Q: What does PBEsol give for SrMg3SiN4 (#88)?
A: The unit cell dimension a is 11.516 angstrom and the unit-cell edge length c is 13.544 angstrom.
When it is measured, a = 11.495, c = 13.512 Å (293 K, diffraction).